DFT results

rev-vdW-DF2 gives Ge2SSe in Pmn2_1, no. 31 (-1.5% uniaxial deformation along [100]) a V/N of 22.3 Å³ per atom.
PET-MAD-S 1.6 (machine-learned potential) gives MnP-type tungsten monophosphide in Pnma, no. 62 a V/N of 14.5 Å³ per atom. Measurements on WP (Pnma) find a volume of 14.39 Å³/atom (diffraction).
Stillinger-Weber (force field) gives cadmium mercury zinc sulfide (CdHgZnS3) in Imm2, no. 44 a V/N of 23.1 Å³ per atom.
revPBE+D3(BJ) gives 1T-stannic selenide in P-3m1, no. 164 (+1.5% uniaxial deformation along [11-20]) a V/N of 24.9 Å³ per atom. As measured, unstrained SnSe2 (P-3m1) has a volume of 25.74 Å³/atom (diffraction).